{"compound": "InSc3O6", "space_group": "R3", "method": "evGW0@r2SCAN", "strong-absorption edge at α = 10 × 10⁴ cm⁻¹ [eV]": 6.383, "optical reflectance for 589 nm light [%]": 10.92, "real part of the complex refractive index at 589 nm": 1.987, "extinction coefficient κ (λ = 589 nm)": 0.000, "real part of the complex refractive index at 193 nm": 2.831, "extinction coefficient κ (λ = 193 nm)": 0.173}
{"compound": "FrAgCu2S2", "space_group": "C2/c", "system": "C2/c order", "method": "PBEsol", "formation enthalpy [eV/atom]": -0.5}
{"compound": "Pb2SeTe", "space_group": "P4/nmm", "method": "HSE06@PBE", "calculated electronic band gap [eV]": 0.7, "measured": "PbSe0.5Te0.5 (alloy, Fm-3m): band gap 0.3 eV (300 K, optical gap)"}
{"compound": "As4Te3", "space_group": "R-3m", "system": "-1.6% biaxial strain in the (0001) plane", "method": "r²SCAN", "lattice strain Δd/d0 of the (0001) planes [%]": 3.722}
{"compound": "SnCa6Sr6Si5", "space_group": "P-6", "system": "+1.5% isotropic strain within the (0001) plane", "method": "PBEsol", "cell volume per atom [A^3/atom]": 31}
{"compound": "RuAg4Cu5", "space_group": "P3m1", "method": "PBEsol", "near-EF spin polarization [%]": 0.32}
{"compound": "C10H4Cl5NO2S", "space_group": "P-1", "system": "-2% uniaxial strain parallel to [001]", "method": "BEEF-vdW", "calculated direct band gap [eV]": 2.236}
{"compound": "PbBeN2", "space_group": "I-42d", "method": "MS0", "hole effective mass mh* harmonically averaged over directions [m_0]": 0.266}
{"compound": "Sn2Cu3Sb", "space_group": "P4/mmm", "method": "PBEsol", "cell volume per atom [A^3/atom]": 18}
{"compound": "C36H32O4", "space_group": "P-1", "system": "pressure: 2 GPa", "method": "non-SCC DFTB+LJ (tight binding)", "calculated electronic band gap [eV]": 4.5}
{"compound": "C16H28N2O2Hg", "space_group": "C2", "method": "RS-DDH", "remark": "doubtful: the k-mesh, or the interpolation on it, may be too coarse", "calculated direct band gap [eV]": 6.545}
{"compound": "Al8N2P4SbAs", "space_group": "Fmm2", "system": "+3% uniaxial strain along [001]", "method": "PBEsol", "electronic density of states near the Fermi level (within about 0.4 eV) [states/eV per atom]": 0.084, "strain energy per atom [meV/atom]": 3.309, "applied uniaxial stress (σ > 0 for tension) [GPa]": 1.923}